Calculated properties

TaAu2 (I4/mmm, tetragonal) was studied in r2SCAN+rVV10, where its near-Fermi-level density of states (DOS, window half-width ≈ 0.2 eV) equals 0.607 states/eV per atom and its mean Fermi velocity ⟨vF⟩ equals 4.215 10⁵ m/s.
Within BLYP, WPtCu (P-6m2) is found to have a near-Fermi-level density of states (DOS, window half-width ≈ 0.2 eV) of 0.440 states/eV per atom and a mean Fermi velocity ⟨vF⟩ of 4.925 10⁵ m/s.
Y4AsP2Te (Cmmm, orthorhombic) (using the Sc4AsP2Te cell parameters) was studied in MS0, where its near-Fermi-level density of states (DOS, window half-width ≈ 0.2 eV) equals 0.173 states/eV per atom.
Within HSE06+D3(BJ), VSn2S3Se3 (R3, rhombohedral) (biaxially strained by +1.2% in the (0001) plane) is found to have a near-Fermi-level density of states (DOS, window half-width ≈ 0.2 eV) of 0.221 states/eV per atom, a strain energy Es of 2.987 meV atom⁻¹ and an average in-plane normal stress (+ tensile, − compressive) of 1.838 GPa.
Within r2SCAN meta-GGA, PtTiGeSi (Pmn21, orthorhombic) is found to have a near-Fermi-level density of states (DOS, window half-width ≈ 0.2 eV) of 0.364 states/eV per atom.
Within rev-vdW-DF2, Zr4CN2 (I-4m2) (on the lattice of Nb4CN2) is found to have a near-Fermi-level density of states (DOS, window half-width ≈ 0.2 eV) of 0.624 states/eV per atom.
Within HSE06 hybrid DFT, La2Ag2SbP (P-6m2, hexagonal) is found to have a near-Fermi-level density of states (DOS, window half-width ≈ 0.2 eV) of 0.744 states/eV per atom.
NbZn2Si (P4/mmm, tetragonal) was studied in rMS-RPBEl, where its near-Fermi-level density of states (DOS, window half-width ≈ 0.2 eV) equals 0.480 states/eV per atom and its mean Fermi velocity ⟨vF⟩ equals 5.555 10⁵ m/s.
TiIr2Al (Fm-3m, cubic) was studied in r2SCAN meta-GGA, where its near-Fermi-level density of states (DOS, window half-width ≈ 0.2 eV) equals 1.180 states/eV per atom and its mean Fermi velocity ⟨vF⟩ equals 2.096 10⁵ m/s.
Within vdW-DF3-opt2, NiSi (Pmmn, orthorhombic) (sheared by +2.25% between the [001] and [010] axes) is found to have a near-Fermi-level density of states (DOS, window half-width ≈ 0.2 eV) of 0.277 states/eV per atom and a mean Fermi velocity ⟨vF⟩ of 5.870 10⁵ m/s.
Within LDA (VWN), Cu2Au2Ag (C2/c, monoclinic) (biaxially strained by +1.5% in the (001) plane) is found to have a near-Fermi-level density of states (DOS, window half-width ≈ 0.2 eV) of 0.289 states/eV per atom.
Within r2SCAN-L, Pb2GeSn (P3m1) (-0.8% biaxial strain in the (0001) plane) is found to have a near-Fermi-level density of states (DOS, window half-width ≈ 0.2 eV) of 0.174 states/eV per atom.
Sc2TiAlC (P4/mmm) was studied in DFT-LDA, where its near-Fermi-level density of states (DOS, window half-width ≈ 0.2 eV) equals 0.456 states/eV per atom.
Measurements on unstrained YCo4Ga (alloy, P6/mmm) find an ordered moment of 1.6 μB (for Co, 2 K, powder neutron diffraction). Within DFT (PBEsol), YCo4Ga (F-43m) (-1% uniaxial strain along [001]) is found to have a near-Fermi-level density of states (DOS, window half-width ≈ 0.2 eV) of 1.359 states/eV per atom, a DOS spin polarization near EF of -57.87 %, a largest local magnetic moment (spin contribution) of 1.112 μB, a strain energy Es of 0.241 meV atom⁻¹ and a σ (uniaxial, tension positive) of -0.631 GPa.
YZrB4 (Immm, orthorhombic) was studied in DFT-LDA, where its near-Fermi-level density of states (DOS, window half-width ≈ 0.2 eV) equals 0.220 states/eV per atom.
MgScPdSn (F-43m, cubic) was studied in BLYP, where its near-Fermi-level density of states (DOS, window half-width ≈ 0.2 eV) equals 0.428 states/eV per atom.
Within r2SCAN+D3(BJ)+SOC, Ti3VC2Sb2 (P3m1, trigonal) is found to have a near-Fermi-level density of states (DOS, window half-width ≈ 0.2 eV) of 0.469 states/eV per atom.
Within HISS, Sn3Ge2Si3 (P3m1, trigonal) (under 1 GPa) is found to have a near-Fermi-level density of states (DOS, window half-width ≈ 0.2 eV) of 0.082 states/eV per atom.
HfRhNiCu (Pmmm, orthorhombic) was studied in DFT-LDA, where its near-Fermi-level density of states (DOS, window half-width ≈ 0.2 eV) equals 0.301 states/eV per atom and its mean Fermi velocity ⟨vF⟩ equals 2.871 10⁵ m/s.
YOs2GeAs (I4mm, tetragonal) was studied in HSE03, where its near-Fermi-level density of states (DOS, window half-width ≈ 0.2 eV) equals 0.308 states/eV per atom, its Voigt–Reuss–Hill shear modulus equals 91.10 GPa, its Hill-averaged Young's modulus equals 232.2 GPa, its elastic stiffness constant C11 equals 312.1 GPa, its elastic stiffness constant C12 equals 114.9 GPa and its elastic stiffness constant C13 equals 104.3 GPa.
Within TM, TiW (P21/m, monoclinic) is found to have a near-Fermi-level density of states (DOS, window half-width ≈ 0.2 eV) of 1.161 states/eV per atom and a mean Fermi velocity ⟨vF⟩ of 3.200 10⁵ m/s.
Within HSE06 hybrid DFT, Y2SiS (P4/mmm) is found to have a near-Fermi-level density of states (DOS, window half-width ≈ 0.2 eV) of 0.133 states/eV per atom, a Voigt–Reuss–Hill shear modulus of 53.63 GPa, a Hill-averaged Young's modulus of 131.7 GPa, an elastic stiffness constant C11 of 135.4 GPa, an elastic stiffness constant C12 of 72.95 GPa and an elastic stiffness constant C13 of 24.88 GPa.
Within BEEF-vdW, LaCu2Zn2 (I4/mmm) (+2% biaxial strain in the (110) plane) is found to have a near-Fermi-level density of states (DOS, window half-width ≈ 0.2 eV) of 0.664 states/eV per atom, a strain energy Es of 2.545 meV atom⁻¹ and an average in-plane normal stress (+ tensile, − compressive) of 1.067 GPa.
NbVAu2 (P4/mmm) was studied in DFT (PBEsol), where its near-Fermi-level density of states (DOS, window half-width ≈ 0.2 eV) equals 1.099 states/eV per atom, its mean Fermi velocity ⟨vF⟩ equals 3.591 10⁵ m/s, its Voigt–Reuss–Hill shear modulus equals 67.49 GPa, its Hill-averaged Young's modulus equals 181.9 GPa, its elastic stiffness constant C11 equals 235.5 GPa and its elastic stiffness constant C12 equals 161.8 GPa.